Simulation summary

When BaBiClO2 [Cmcm] is calculated with revPBE, the volume is 24.5 Å³/atom.
We ran PBEsol on K3NaO8Te2 [P-3m1] and found that its volume is 17.5 Å³/atom.
When intermetallic Cu5Ag3 [I4/mmm] is calculated with EAM (force field), the volume is 14.0 Å³/atom.
We ran PBE on silver gallate [P3m1] and found that its volume is 14.0 Å³/atom. In the lab, AgGaO2 (Pna21) shows a volume of 13.59 Å³/atom (293 K, diffraction).
We ran r2SCAN on Ge2Pd3Pt3Si [Pm] and found that its volume is 15.1 Å³/atom.
When the tantalum niobium phosphide Ta2NbP3 [P-62m] is calculated with r2SCAN, the volume is 15.9 Å³/atom.
We ran PBE on CIn2N [R-3m] and found that its volume is 13.6 Å³/atom.
We ran PBEsol on yttrium orthoniobate [P2/c] and found that its volume is 12.0 Å³/atom. In experiments on YNbO4 (C2/c), the volume is 12.36 Å³/atom (diffraction).
We ran SevenNet-l3i5+D3(BJ) (machine-learned potential) on BiBr2O2Sb [Imma] and found that its volume is 20.4 Å³/atom.
We ran PBE on the zirconium molybdenum nitride ZrMoN2 [P-6m2] and found that its volume is 11.0 Å³/atom.
We ran PET-MAD-S 1.6+D3(BJ) (machine-learned potential) on HfS2Si2Zr [Imma] and found that its volume is 16.6 Å³/atom.
When the hafnium titanium nitride HfTiN2 [P2/m] is calculated with PET-OMat-S (machine-learned potential), the volume is 10.7 Å³/atom.
When cubic strontium zirconium trioxide is calculated with LDA, the volume is 13.8 Å³/atom. Experimentally, SrZrO3 (Pnma) has a volume of 13.79 Å³/atom (diffraction).
We ran r2SCAN on CNb2O [Imm2] and found that its volume is 11.3 Å³/atom.
When Ni2Cu3 [C2/m] is calculated with MEAM (force field), the volume is 11.4 Å³/atom.
When CGe2Si2Sn [P3m1] is calculated with PBEsol, the volume is 19.5 Å³/atom.
We ran PBE+U on tetragonal lead(II) titanate and found that its volume is 12.9 Å³/atom. In the lab, PbTiO3 (P4mm) shows a volume of 12.63 Å³/atom (diffraction).
We ran PET-OMat-S (machine-learned potential) on copper tantalum selenide [P-43m] and found that its volume is 23.3 Å³/atom.
When intermetallic CoAgCu3 [Imm2] is calculated with EAM (force field) (remark: doubtful: it relaxed to a cell whose proportions differ from the given one's by over 8%), the volume is 13.1 Å³/atom.
When W2MoSi6 [Immm] is calculated with PET-OMat-S (machine-learned potential), the volume is 13.6 Å³/atom.
We ran rev-vdW-DF2 on PtSSe [P3m1] and found that its volume is 19.2 Å³/atom.
When the cobalt gold silicide CoAuSi2 [Pmn21] is calculated with PBEsol, the volume is 13.8 Å³/atom.
When Y2STe2 [Amm2] is calculated with PET-OMat-S (machine-learned potential), the volume is 34.2 Å³/atom.
We ran r2SCAN on the indium tungsten oxide InWO3 [Pm-3m] and found that its volume is 12.6 Å³/atom.
When cubic palladium diselenide is calculated with PET-OMat-S (machine-learned potential), the volume is 20.7 Å³/atom. Experimentally, PdSe2 (Pbca) has a volume of 21.20 Å³/atom (diffraction).
When WTeMoO9 [P3m1] is calculated with PBEsol, the volume is 13.6 Å³/atom.
We ran rev-vdW-DF2 on gamma-gallium monoselenide and found that its volume is 24.8 Å³/atom. Measurements on GaSe (P63/mmc) find a volume of 24.24 Å³/atom (diffraction).
We ran PET-OMat-S (machine-learned potential) on hafnium titanate [I-4m2] and found that its volume is 12.9 Å³/atom.
When GeSiTi [F222] is calculated with SevenNet-0 (machine-learned potential), the volume is 15.2 Å³/atom.
When HfO2 [Pca21] is calculated with SevenNet-0 (machine-learned potential), the volume is 11.2 Å³/atom. Experimentally, HfO2 (P21/c) has a volume of 11.53 Å³/atom (diffraction).
We ran PBE on lithium metagallate [P4/mmm] and found that its volume is 8.7 Å³/atom. Experimentally, LiGaO2 (Pna21) has a volume of 10.75 Å³/atom (diffraction).
When the tantalum niobium carbide TaNbC2 [P4/mmm] is calculated with LDA, the volume is 10.7 Å³/atom.